Within r2SCAN, orthorhombic Ir2InB (space group Cmcm) (uniaxial strain ∥ [010]: +1%, transverse dimensions constant) (remark: doubtful: the average over energy may be far from the value at the Fermi level itself, and can even change the other way) is found to have a DOS within ~0.2 eV of EF of 0.295 states/eV per atom.
tetragonal V5ReRu4 (space group P4/mmm) was studied in PBEsol, where its DOS within ~0.2 eV of EF equals 1.383 states/eV per atom, its VRH shear modulus G equals 105.8 GPa, its Hill Young's modulus EH equals 281.9 GPa, its C11 equals 407.3 GPa, its C12 equals 221.3 GPa and its C13 equals 215.2 GPa.
tetragonal WMn2Al (space group P4/mmm) (lattice parameters set to WMn2In values) was studied in LDA, where its DOS within ~0.2 eV of EF equals 1.049 states/eV per atom, its ⟨vF⟩ equals 1.909 10⁵ m/s, its spin polarisation in the vicinity of the Fermi level equals -56.49 %, its max. atomic spin moment ms equals 0.430 μB, its MAE (positive for easy axis) equals -0.115 meV per atom and its MCA energy density (+ easy axis, − easy plane) equals -1.353 MJ/m³.
hexagonal Y3AuZn2Al3 (space group P-62m) was studied in LAK, where its DOS within ~0.2 eV of EF equals 0.410 states/eV per atom.
Within GAM, cubic HfFe4Zr (space group F-43m) (-2% [001] uniaxial strain) is found to have a DOS within ~0.2 eV of EF of 0.555 states/eV per atom, a spin polarisation in the vicinity of the Fermi level of -0.31 % and a max. atomic spin moment ms of 2.194 μB.
Y2FeC2 (space group C2/m) (spins alternating (100) planes) was studied in PBEsol, where its DOS within ~0.2 eV of EF equals 0.713 states/eV per atom, its max. atomic spin moment ms equals 0.761 μB and its total energy with respect to the ferromagnetically initialised solution equals 17.99 meV per Fe atom.
Cu3Ti-type Cu3Sn (+1.2% [010] uniaxial strain) was studied in WC, where its DOS within ~0.2 eV of EF equals 0.261 states/eV per atom.
tetragonal PtAl4Sn (space group P4/mmm) was studied in HSE06, where its DOS within ~0.2 eV of EF equals 0.206 states/eV per atom.
Within PBEsol, tetragonal PbTe2 (space group I4/mcm) is found to have a DOS within ~0.2 eV of EF of 0.173 states/eV per atom, a VRH shear modulus G of 17.62 GPa, a Hill Young's modulus EH of 46.71 GPa, a C11 of 63.72 GPa, a C12 of 48.48 GPa and a C13 of 32.64 GPa.
Within LDA, tetragonal WMoPd4 (space group P4/mmm) (shear strain of +4.5% between the [001] and [110] directions) is found to have a DOS within ~0.2 eV of EF of 0.728 states/eV per atom, a strain-induced change in total energy of 12.25 meV per atom and a τ of 6.061 GPa.
As measured, FePt (P4/mmm) has an ordered moment of 2.8 μB (for Fe, by neutron diffraction, on a bulk sample). fct iron platinum was studied in PBEsol+SOC, where its DOS within ~0.2 eV of EF equals 0.669 states/eV per atom, its max. atomic spin moment ms equals 2.836 μB and its maximum absolute m_orb over all atomic sites equals 0.062 μB.
tetragonal BeCu2GeSe4 (space group I-42m) was studied in PBEsol, where its DOS within ~0.2 eV of EF equals 0.102 states/eV per atom.